Simulation summary

At the PBEsol level, chalcopyrite In<sub>0.5</sub>Ga<sub>0.5</sub>As shows a V/N of 25.3 Å³ per atom.
According to MACE-MPA-0 (machine-learned potential), CaNiPt<sub>2</sub>Al<sub>2</sub> (Cmmm, #65) has a K<sub>0</sub> of 114 GPa.
At the r2SCAN+D3(BJ) level, LiGeP (R3m, #160) shows a V/N of 18.5 Å³ per atom.
At the r2SCAN level, Sc<sub>2</sub>AuGa<sub>3</sub> (P3m1, #156) shows an ab-plane electron-phonon resistivity at 300 K of 28.26 μΩ cm, a phonon-limited electrical resistivity ρ<sub>c</sub> at 300 K of 83.74 μΩ cm, an electron-phonon coupling strength λ of 0.161 and an electron mean free path (EMFP) at 300 K of 13.19 nm.
At the r2SCAN+rVV10 level, TeS<sub>2</sub> (R-3m, #166) shows a V/N of 24.9 Å³ per atom.
According to r2SCAN, ScPtP (F-43m, #216) has a V/N of 18.1 Å³ per atom.
According to MACE-MPA-0 (machine-learned potential), Sr2AgAl (Fm-3m) (remark: without LO-TO splitting) has an ω<sub>max</sub>(Γ) of 148 cm-1.
As measured, CaMgC2O6 (R-3) has a volume of 10.67 Å³/atom (diffraction). At the PBEsol level, dolomite CaMgC2O6 (R-3) shows a V/N of 10.6 Å³ per atom.